PbZnTe2 (I4/mcm), at 3 GPa by DFT (PBEsol) => a-axis lattice constant 7.711 angstrom, unit-cell parameter c 6.886 angstrom, volumetric mass density 8.562 g/cc, avg. NN distance rNN 2.814 angstrom, shortest Zn nearest-neighbour distance 2.652 angstrom, longest center-to-vertex distance in the Zn coordination polyhedron 2.652 angstrom
PbGe2C (No. 156), at 2 GPa by rev-vdW-DF2 => cell volume per atom 18.9 A^3/atom
GeCSi6 (No. 146), -3% biaxial strain in the (0001) plane by DFT (PBE) => cell volume per atom 15.6 A^3/atom
HfPtSi (No. 62) by PET-MAD-S 1.6 (machine-learned potential) => cell volume per atom 16.0 A^3/atom [experiment: volume 15.91 Å³/atom (diffraction)]
Se3Cl2 (No. 14), -2.4% uniaxial strain along [100] by r2SCAN+D3(BJ) => computed direct band gap 1.853 eV
Rb2CsScF6 (No. 87) by DFT-LDA => me* 0.48 m_0
copper gallium oxide (No. 156) by PBE+D3(BJ) => near-Fermi-level density of states (DOS, window half-width ≈ 0.4 eV) 0.386 states/eV per atom, spin polarisation in the vicinity of the Fermi level -20.64 %, max. atomic spin moment ms 0.288 Bohr magnetons
HfSnSe4 (No. 123), at 1 GPa by DFT (PBE) => near-Fermi-level density of states (DOS, window half-width ≈ 0.2 eV) 0.586 states/eV per atom